DFT results

| Formula | Symmetry | System | observed | Theory | Remark | Calculated electronic band gap [eV] |
|---|---|---|---|---|---|---|
| Al₄AsGaSb₄ | R3m | (0001)-plane biaxial strain: -3% | - | TM | doubtful: the cell isn't fully relaxed | 0.03 |
| Au₂LaP₂Sr | P3̄m1 | - | - | HSE06 hybrid DFT | - | 0.00 |
| Ge₃Si₆Sn | R3m | (0001)-plane biaxial strain: -1.2% | - | mTASK | - | 0.59 |
| Ga₂S₂Te | Cc | - | - | SCAN+rVV10 | - | 2.02 |
| Be₈O₇Se | P3m1 | - | - | DFT (PBEsol) | - | 4.17 |
| AlAsB₃N₃ | Pm | - | - | HSE06 hybrid DFT | - | 0.00 |
| AlGe₃Sr₂ | P6̄m2 | - | - | HSE06 hybrid DFT | - | 0.00 |
| Ag₂GeHgTe₄ | I4̄ | (001)-plane biaxial strain: +0.75% | - | DFT (PBEsol) | - | 0.00 |
| As₂O₂Te | I4/mmm | - | - | HISS | - | 0.00 |
| AlAs₅Ga₂In₂ | R3m | - | - | AM05 | doubtful: the gap is so narrow that the bands may be crossed or inverted | 0.02 |
| D022 Al₃V | - | under +4.5% shear between [100] and [001] | - | HSE06 hybrid DFT | - | 0.00 |
| Ta3Nb5 | P4/mmm | - | - | HSE06 hybrid DFT | - | 0.00 |
| BaLu₄O₈Pb | Amm2 | (001)-plane biaxial strain: +3% | - | HSE06 hybrid DFT | - | 4.16 |
| MgO₃Si post-perovskite | - | - | MgO3Si (enstatite, Pbca): band gap = 8.8 eV (300 K, normal-incidence specular reflectance) | RS-DDH | - | 8.31 |
| InNaSTe | Cc | with the lattice vectors of NaGaSTe | - | HSE06 hybrid DFT | - | 2.66 |
| RhPd | R-3m | - | - | HSE06 hybrid DFT | - | 0.00 |
| CaAuGe | P63/mmc | - | - | HISS+SOC | - | 0.00 |
| AlSc2Hf | P4/mmm | - | - | r2SCAN+SOC | - | 0.00 |
| LiPdSiY | F4̄3m | - | - | DFT-LDA | - | 0.65 |
| B20 FeSi | - | - | band gap = 0.06 eV (B20 cubic chiral, single crystal, electrical resistivity) | MGGAC | - | 0.56 |
| C₂ScTa | R3̄m | with the lattice vectors of YTaC₂ | - | HSE06 hybrid DFT | - | 0.00 |
| CN₂Zn | I4̄m2 | - | CN2Zn (I-42d): band gap = 4.32 eV (indirect gap) | M06-SX | - | 4.43 |
| AsGa₂N₄Sb₃ | R3m | with the lattice vectors of In₃Ga₂N₄As | - | HSE06 hybrid DFT | - | 0.00 |
| CsYSnCl6 | P312 | -2.25% biaxial strain in the (0001) plane, other dimensions held | - | HSE06 hybrid DFT | - | 4.85 |